Computed values

La5Hg2 [C2/c] was studied in DFT (r2SCAN), where its ħω_p (r²SCAN) equals 1.94 eV, its r2SCAN resistivity of a square wire of width 8 nm at 300 K equals 346.4 μΩ cm, its electrical resistivity due to phonon scattering at 77 K, calculated with Ziman's formula and the r2SCAN functional equals 73.87 μΩ cm, its Drude momentum relaxation time at T = 300 K calculated with r²SCAN equals 4.1 fs, its r2SCAN relative temperature coefficient of the electron-phonon resistivity, d(ln ρ)/dT, at 300 K equals 0.338 % per K and its ratio of the resistivity along the least conductive direction to that along the most conductive equals 1.08.
HfZn [Pm-3m] was studied in the bands' velocities (r2SCAN, with PBEsol's spin-orbit correction), where its ħω_p (r²SCAN) equals 2.45 eV.
As measured, ZrN (Fm-3m) has a plasma energy of 7.66 eV (film, 295 K, Drude-Lorentz fit to published optical spectra). cubic zirconium nitride was studied in DFT (r2SCAN), where its ħω_p (r²SCAN) equals 8.90 eV, its r2SCAN resistivity of a square wire of width 8 nm at 300 K equals 20.8 μΩ cm, its electrical resistivity due to phonon scattering at 77 K, calculated with Ziman's formula and the r2SCAN functional equals 1.39 μΩ cm, its Drude momentum relaxation time at T = 300 K calculated with r²SCAN equals 4.3 fs, its r2SCAN relative temperature coefficient of the electron-phonon resistivity, d(ln ρ)/dT, at 300 K equals 0.421 % per K and its r2SCAN electrical resistivity anisotropy ratio (max/min) equals 1.00.
Within DFT (r2SCAN), Ho3Cd8 [R-3m] is found to have a ħω_p (r²SCAN) of 2.89 eV, a r2SCAN resistivity of a square wire of width 8 nm at 300 K of 56.9 μΩ cm, an electrical resistivity due to phonon scattering at 77 K, calculated with Ziman's formula and the r2SCAN functional of 7.75 μΩ cm, an electron momentum relaxation time at 300 K (Drude model) of 16.6 fs, a r2SCAN relative temperature coefficient of the electron-phonon resistivity, d(ln ρ)/dT, at 300 K of 0.342 % per K and a r2SCAN electrical resistivity anisotropy ratio (max/min) of 2.87.
Within DFT (r2SCAN), Zr2TaC3 [I4/mmm] is found to have a ħω_p (r²SCAN) of 5.47 eV, a r2SCAN resistivity of a square wire of width 8 nm at 300 K of 22.5 μΩ cm, an electrical resistivity due to phonon scattering at 77 K, calculated with Ziman's formula and the r2SCAN functional of 2.36 μΩ cm, a Drude momentum relaxation time at T = 300 K calculated with r²SCAN of 8.6 fs, a r2SCAN relative temperature coefficient of the electron-phonon resistivity, d(ln ρ)/dT, at 300 K of 0.437 % per K and a r2SCAN electrical resistivity anisotropy ratio (max/min) of 1.35.
Sc5Sb4S [I4/mmm] was studied in the bands' velocities (r2SCAN, with PBEsol's spin-orbit correction), where its ħω_p (r²SCAN) equals 2.63 eV.
Sc2MgGa2 [P4/mbm] was studied in DFT (r2SCAN), where its ħω_p (r²SCAN) equals 3.50 eV, its r2SCAN resistivity of a square wire of width 8 nm at 300 K equals 37.4 μΩ cm, its electrical resistivity due to phonon scattering at 77 K, calculated with Ziman's formula and the r2SCAN functional equals 6.05 μΩ cm, its Drude momentum relaxation time at T = 300 K calculated with r²SCAN equals 9.7 fs, its r2SCAN relative temperature coefficient of the electron-phonon resistivity, d(ln ρ)/dT, at 300 K equals 0.365 % per K and its ratio of the resistivity along the least conductive direction to that along the most conductive equals 1.67.
Within DFT (r2SCAN), RuZn5 [Immm] is found to have a ħω_p (r²SCAN) of 4.34 eV, a r2SCAN resistivity of a square wire of width 8 nm at 300 K of 25.5 μΩ cm, an electrical resistivity due to phonon scattering at 77 K, calculated with Ziman's formula and the r2SCAN functional of 3.82 μΩ cm, a Drude momentum relaxation time at T = 300 K calculated with r²SCAN of 11.6 fs, a r2SCAN relative temperature coefficient of the electron-phonon resistivity, d(ln ρ)/dT, at 300 K of 0.355 % per K and a ratio of the resistivity along the least conductive direction to that along the most conductive of 3.48.
Within DFT (r2SCAN), Sc6Te2Se [C2/m] is found to have a ħω_p (r²SCAN) of 2.16 eV, a r2SCAN resistivity of a square wire of width 8 nm at 300 K of 78.1 μΩ cm, an electron-phonon resistivity at 77 K in the Ziman approximation of 13.68 μΩ cm, a Drude momentum relaxation time at T = 300 K calculated with r²SCAN of 12.7 fs, a r2SCAN relative temperature coefficient of the electron-phonon resistivity, d(ln ρ)/dT, at 300 K of 0.359 % per K and a r2SCAN electrical resistivity anisotropy ratio (max/min) of 2.47.
ThSbTe [P4/nmm] was studied in the bands' velocities (r2SCAN, with PBEsol's spin-orbit correction), where its ħω_p (r²SCAN) equals 3.86 eV.
ScPtAl [Pnma] was studied in the bands' velocities (r2SCAN, with PBEsol's spin-orbit correction), where its ħω_p (r²SCAN) equals 3.36 eV.
Within DFT (r2SCAN), Pd8Ge2Si [C2/m] is found to have a ħω_p (r²SCAN) of 4.77 eV, a r2SCAN resistivity of a square wire of width 8 nm at 300 K of 23.3 μΩ cm, an electrical resistivity due to phonon scattering at 77 K, calculated with Ziman's formula and the r2SCAN functional of 3.81 μΩ cm, a Drude momentum relaxation time at T = 300 K calculated with r²SCAN of 11.4 fs, a r2SCAN relative temperature coefficient of the electron-phonon resistivity, d(ln ρ)/dT, at 300 K of 0.349 % per K and a ratio of the resistivity along the least conductive direction to that along the most conductive of 2.42.